Simulation summary

crystal; space group; system; functional; remark; result; measured
C8H8BrNTe2; P21; -; rVV10; -; DOS near EF (about ±0.4 eV) 0.098 states/eV per atom; -
Nb2WReTe8; Pmm2; -; LDA; -; DOS near EF (about ±0.4 eV) 0.580 states/eV per atom; -
TiMoCo6; P4/mmm; P4/mmm order with 33% unlike pairs; GAM; -; DOS near EF (about ±0.4 eV) 1.214 states/eV per atom; -
InSb4Te7; P-3m1; -1.6% biaxial strain in the (0001) plane; r2SCAN+D3(BJ); -; "DOS near EF (about ±0.4 eV) 0.221 states/eV per atom; energy difference ΔE with respect to the unstrained lattice 3.586 meV atom⁻¹; average in-plane normal stress (+ tensile, − compressive) -1.204 GPa"; -
Ag2MgSe4Te; Cmmm; -; WC; -; DOS near EF (about ±0.4 eV) 0.527 states/eV per atom; -
HfTiY2Zn12; P-6m2; -; r²SCAN; -; DOS near EF (about ±0.4 eV) 0.437 states/eV per atom; -
C18H8N4Se2; C2/m; -; rVV10; -; DOS near EF (about ±0.4 eV) 0.161 states/eV per atom; -
Al6LaMn; P4/mmm; spins alternating (110) planes; r²SCAN; -; "DOS near EF (about ±0.4 eV) 0.457 states/eV per atom; maximum local spin moment 2.873 μ_B; energy relative to the FM-initialized state 142.0 meV per Mn atom"; -
AuF6Ni; R-3; -; GGA-PBEsol; -; "DOS near EF (about ±0.4 eV) 0.523 states/eV per atom; spin polarization P close to the Fermi level -60.07 %; maximum local spin moment 1.349 μ_B"; -
C4H6Se4; P21/c; -; r2SCAN+SOC; -; DOS near EF (about ±0.4 eV) 0.155 states/eV per atom; -
AlIn5P3Sb3; Amm2; +2.4% uniaxial strain along [010]; vdW-DF3-opt1; -; DOS near EF (about ±0.4 eV) 0.393 states/eV per atom; -
nine-layer rhombohedral barium ruthenium trioxide; -; +1.5% uniaxial strain along [1-100]; TASK; -; DOS near EF (about ±0.4 eV) 0.572 states/eV per atom; -
Co2FeSi; P4/mmm; -; r²SCAN; -; "DOS near EF (about ±0.4 eV) 0.504 states/eV per atom; spin polarization P close to the Fermi level -36.61 %; maximum local spin moment 3.058 μ_B"; Co2FeSi (L2_1 full Heusler, Fm-3m): ordered moment = 2.6 μB (for Fe, 300 K, XMCD at L2)
Ag4AlGaY6; C2/m; +1.6% biaxial strain in the (010) plane; r2SCAN+rVV10; -; DOS near EF (about ±0.4 eV) 0.733 states/eV per atom; -
CaAs; P-62m; -; LDA; -; DOS near EF (about ±0.4 eV) 0.142 states/eV per atom; -
LaBiFe2O6; Pmn21; -; GGA-PBEsol; -; "DOS near EF (about ±0.4 eV) 0.607 states/eV per atom; spin polarization P close to the Fermi level -62.91 %; maximum local spin moment 2.608 μ_B"; -
Ag2Br6CsRb; P4/mmm; P4/mmm order with 33% unlike pairs; GGA-PBEsol; -; "DOS near EF (about ±0.4 eV) 0.260 states/eV per atom; energy difference ΔE with respect to the I-4m2 ordered configuration -0.713 meV atom⁻¹"; -
MoS8Ta2W; Pmm2; -; r2SCAN-L; -; DOS near EF (about ±0.4 eV) 0.446 states/eV per atom; -
Hg3Mg2Si4Sr2Zn; Cm; -; WC; -; DOS near EF (about ±0.4 eV) 0.209 states/eV per atom; -
AgBPt; P-3m1; -; HSE12s; doubtful: the cells may differ in a second way, such as a distortion that only some of them made, so their differences needn't come from the stated change; DOS near EF (about ±0.4 eV) 0.336 states/eV per atom; -
AuPd3Sb6Sn2; R-3; -; r2SCAN+rVV10; -; DOS near EF (about ±0.4 eV) 0.433 states/eV per atom; -
Al8Cu3NiRu4; Amm2; +0.5% biaxial strain in the (010) plane; WC; -; DOS near EF (about ±0.4 eV) 0.350 states/eV per atom; -
C6Mo2Si3Ta; P3m1; -; HSE06; -; DOS near EF (about ±0.4 eV) 0.269 states/eV per atom; -
Ag2Au7In2; C2/m; -0.5% uniaxial strain along [001]; TM; -; DOS near EF (about ±0.4 eV) 0.312 states/eV per atom; -